DFT results

Mn2Ni5Ge (Pbam) | r2SCAN | average volume per atom: 12 Å³ per atom
alpha-chromium(III) oxide | r2SCAN+U | average volume per atom: 10 Å³ per atom [measured: volume = 9.64 Å³/atom (diffraction)]